Simulation summary

With DFT-r2SCAN, we obtain for the (0001) surface of In2Te (P-3m1) (16.6 Å film) a DOS near E_F (about ±0.2 eV) of 0.325 states/eV per atom.

Calculations on Ta substituting for Zr in Zr2TiIr2In3 (Amm2) (1 in 6) with DFT-r2SCAN (remark: doubtful) yield a substitution energy of 1.32 eV.

With rev-vdW-DF2, we obtain for a 2D form of MgPSe₃ an ionisation energy of 6.10 eV.

Calculations on Mn2IrAl (F-43m) with SCAN+rVV10 (remark: doubtful: it includes the strain energy of another functional's geometry) yield a ΔH_f of -0.49 eV per atom.

With DFT-PBEsol, we obtain for a substitutional Zr impurity at the Hf site (Zr_Hf) (site 1 of 3) in Hf₅N₄ (R3̄m, rhombohedral) (1 out of 20) a DOS near E_F (about ±0.4 eV) of 0.432 states/eV per atom.

Calculations on PbSn₃SeS₃ (Cm, monoclinic) with rev-vdW-DF2 yield a directionally averaged hole effective mass (harmonic mean) of 0.173 m_e and an enthalpy of mixing ΔH_mix from the Pm end members PbSn₃S₄ and PbSn₃Se₄ of 4.358 meV/atom.

Calculations on the (001) surface of La₄Zn₂O (I4/mmm, tetragonal) (21.8 Å thick) with DFT-PBEsol yield a WF of 2.29 eV.

Calculations on a 2D form of LiAlP₂S₆ with sX-LDA yield an electron affinity of 3.68 eV.

Calculations on Ga₃BP₄ (Amm2, orthorhombic) with DFT-r2SCAN yield a unit cell dimension a of 3.691 angstrom, a unit-cell edge length b of 7.403 angstrom and a unit cell dimension c of 10.53 angstrom.

Calculations on the (100) surface of MgBeSn₂As₄ (I4̄, tetragonal) (11.6 Å thick) with DFT-HSE06 yield an ionisation energy of 4.93 eV.

Calculations on V substituting for Mo in gamma-MoC (P-6m2) (1 in 18) with DFT-r2SCAN yield a DOS near E_F (about ±0.4 eV) of 0.247 states/eV per atom.

Calculations on HfIr3 (Pm-3m) with DFT-r2SCAN yield a unit cell dimension a of 3.942 angstrom, a ρ_calc of 20.47 g/cm³, a mean nearest-neighbor separation of 2.787 angstrom and an average distance from Hf to its 12 nearest neighbors of 2.787 angstrom. In experiments on it, a = 3.926 Å (diffraction).

Calculations on Sc₃BiC (R3̄m, rhombohedral) with r2SCAN+SOC yield an average volume per atom of 18.9 Å3/atom.

Calculations on a substitutional Hg impurity at the Ga site (Hg_Ga) (5-fold site) in La₂ZnGa₃Al₄ (P4̄m2, tetragonal) (1 out of 12) with DFT-PBEsol yield a substitution energy of -0.07 eV.

With DFT-PBEsol, we obtain for Ni₆AgBi (P4/mmm, tetragonal) (remark: doubtful) a total magnetic moment per atom of 0.15 μB/atom.

With SG4, we obtain for the (10-10) surface of Mg3Y2Cu (P63/mmc) (5.1 Å film) (remark: doubtful: it includes the strain energy of another functional's geometry) a surface energy per unit area of 1.03 J/m^2.

With TM, we obtain for Hg₆Cd₂SeS₃Te₄ (Pm, monoclinic) (remark: doubtful: it includes the strain energy of another functional's geometry) an enthalpy of mixing ΔH_mix from the R3m end members Hg₃CdSe₂Te₂ and Hg₃CdS₂Te₂ of -2.680 meV/atom.

Calculations on F substituting for C in rock-salt HfC (Fm-3m) (1 in 16) with DFT-r2SCAN yield a DOS near E_F (about ±0.4 eV) of 0.180 states/eV per atom.

Calculations on a neutral Al-on-As antisite in InAlAsSb (P3m1) (36-atom cell) with CAM-B3LYP (remark: doubtful) yield a calculated largest eigenvalue gap in the neighborhood of the Fermi level of 2.488 eV, a calculated energy gap between occupied and unoccupied states of 2.488 eV and a total magnetization of the cell of 2 μB.

Calculations on Sc4Mo4B5C (P1) with PET-OMAD-S (machine-learned potential) yield a ΔH_f of -0.27 eV per atom.

Calculations on a substitutional O impurity at the N site (O_N) (site 2 of 2) in Hf₄InN₃ (P6₃/mmc, hexagonal) (1 out of 18) with DFT-HSE06 yield a DOS near E_F (about ±0.4 eV) of 0.228 states/eV per atom.

With DFT-PBEsol, we obtain for the (100) surface of Bi₂S₂Se (Immm, orthorhombic) (12.2 Å thick) an ionisation energy of 5.27 eV.

With DFT-r2SCAN, we obtain for a substitutional As impurity at the Sn site (As_Sn) in Y₂ZnSn (P1̄, triclinic) (1 out of 8) a substitution energy of -1.16 eV.

Calculations on a neutral Sn-site vacancy (V_Sn) (4-fold site) in TiSn₂ (Fddd, orthorhombic) (36-atom host supercell) with N12 yield a DOS near E_F (about ±0.4 eV) of 0.827 states/eV per atom.

Calculations on MgZnPbMnO₆ (R3, rhombohedral) with DFT-r2SCAN (remark: doubtful) yield a directionally averaged hole effective mass (harmonic mean) of 5.461 m_e.

Calculations on TiMo₆ (Fmmm, orthorhombic) with EAM (force field) yield a Voigt–Reuss–Hill shear modulus of 105.3 GPa, a Young's modulus E in the Hill approximation of 274.1 GPa, a Voigt-Reuss-Hill Poisson ratio ν_VRH of 0.301, a speed of sound (longitudinal, polycrystalline) of 6.301 km s⁻¹, a v_t (polycrystal) of 3.361 km s⁻¹ and an elastic Debye temperature θ_D of 444.9 K.

With MACE-MPA-0 (machine-learned potential), we obtain for a neutral W-on-Ta antisite defect (W_Ta) (site 2 of 2) in Ta₂W₃MoN₆ (Cm, monoclinic) (36-atom host supercell, chemical potentials taken from the elemental phases) a formation enthalpy of 1.56 eV.

With DFT-r2SCAN, we obtain for the (001) surface of Ti₂Rh (I4/mmm, tetragonal) (9.7 Å thick) a mean nearest-neighbor separation of 2.626 angstrom, a film thickness t from the outermost nuclear positions of 7.905 angstrom and a closest atom–atom distance of 2.573 angstrom.

With DFT-r2SCAN, we obtain for CdHgZn₆Te₃Se₅ (Cm, monoclinic) an effective mass of electrons of 0.10 m_e.

With GAM, we obtain for Sr₂NiPt₅Ga₈ (Imma, orthorhombic) (dopants far apart) a DOS near E_F (about ±0.4 eV) of 0.416 states/eV per atom.

Calculations on a substitutional Cl impurity at the O site (Cl_O) (1-fold site) in SrCaS₂O₈ (P3̄m1, trigonal) (1 out of 24) with DFT-r2SCAN (remark: doubtful) yield a calculated energy gap between occupied and unoccupied states of 1.460 eV.

Calculations on a neutral As interstitial (Asᵢ) in Co₄AsSb₃ (Pmm2, orthorhombic) (32-atom host supercell, chemical potentials taken from the elemental phases) with DFT-r2SCAN (remark: doubtful: it includes the strain energy of another functional's geometry) yield a formation enthalpy of 3.31 eV.